At the PBE+D3(BJ) level, a 2D slab of Ga$_{4}$N$_{3}$Cl$_{3}$ shows a theoretical electronic band gap of 2.4 eV. According to PBE0@PBE, fluorite CaF$_{2}$ has a theoretical electronic band gap of 10.3 eV. As measured, it has a band gap of 12.0 eV.